Q: What does SCAN give for Al₄As₃P in P4̄3m, #215?
A: The bulk modulus is 78 GPa.

Task: estimate the DFT-PBEsol result for cubic RbPbI3 in Pm-3m.
Answer: bulk modulus 17 GPa

Task: estimate the DFT-PBEsol result for Ga3PAsSb in Cm.
Answer: bulk modulus 67 GPa

Task: estimate the PET-OMat-S (machine-learned potential) result for NiCu₂Al₆ in P3̄m1, #164.
Answer: bulk modulus 96 GPa

Task: estimate the AM05+U result for Cu₂InGaO₄ in P3̄m1, #164.
Answer: bulk modulus 140 GPa

Task: estimate the MACE-MPA-0 (machine-learned potential) result for BeZnSeTe in P3m1.
Answer: bulk modulus 57 GPa

Q: What does DFT-PBEsol give for Ba₂SbTaO₆ in P4/mmm, #123?
A: The bulk modulus is 130 GPa.

Q: What does PET-MAD-S 1.6 (machine-learned potential) give for LuSr₂VO₆ in P4/mmm, #123?
A: The bulk modulus is 138 GPa.

Task: estimate the MACE-MPA-0 (machine-learned potential) result for Ru₂CoNi in R3̄m, #166.
Answer: bulk modulus 243 GPa

Q: What does PET-MAD-S 1.6 (machine-learned potential) give for cubic ZnTe?
A: The bulk modulus is 47 GPa.
Measurements on it find a bulk modulus of 51 GPa (cubic ZnS type, mean cation polyhedral modulus, equals crystal's by symmetry).

Task: estimate the SevenNet-0 (machine-learned potential) result for Mg₂CaSn₂S₅ in I4/mmm, #139.
Answer: bulk modulus 56 GPa

Task: estimate the SevenNet-l3i5 (machine-learned potential) result for Zr5Al2C3 in R-3m.
Answer: bulk modulus 129 GPa

Q: What does MACE-MPA-0+D3(BJ) (machine-learned potential) give for SiSSe in P3m1, #156 (on the lattice of GeSSe)?
A: The bulk modulus is 30 GPa.

Q: What does PET-OMat-S (machine-learned potential) give for Ni₂PdIn₃ in Cmmm, #65?
A: The bulk modulus is 101 GPa.

Task: estimate the MACE-MPA-0 (machine-learned potential) result for HfMn₄Al₈ in I4/mmm, #139.
Answer: bulk modulus 112 GPa

Task: estimate the DFT-PBEsol result for B2 AuZn in Pm-3m.
Answer: bulk modulus 147 GPa
Experiment gives it a bulk modulus of 138.4 GPa (single crystal, from measured elastic constants).

Task: estimate the MACE-MPA-0 (machine-learned potential) result for NbSi₃C₂Ge₂ in P3m1, #156.
Answer: bulk modulus 130 GPa

Task: estimate the PET-OMat-S (machine-learned potential) result for Ag₆ZnSi in Pmm2, #25.
Answer: bulk modulus 86 GPa

Q: What does EAM (force field) give for PtCuAl₂ in P4mm, #99 (remark: doubtful: it relaxed to a cell whose proportions differ from the given one's by over 8%)?
A: The bulk modulus is 119 GPa.

Task: estimate the DFT-r2SCAN result for NbMoAl6 in Cmmm.
Answer: bulk modulus 144 GPa

Q: What does SevenNet-l3i5 (machine-learned potential) give for CsB₃C₅ in Amm2, #38?
A: The bulk modulus is 89 GPa.

Q: What does GFN1-xTB (tight binding) give for In₃Al₄P₄As₃ in R3m, #160?
A: The bulk modulus is 64 GPa.

Task: estimate the DFT-PBE result for NbN in Fm-3m.
Answer: bulk modulus 306 GPa
In the lab, it shows a bulk modulus of 348 GPa.

Task: estimate the GFN1-xTB (tight binding) result for zinc-blende SiGe.
Answer: bulk modulus 76 GPa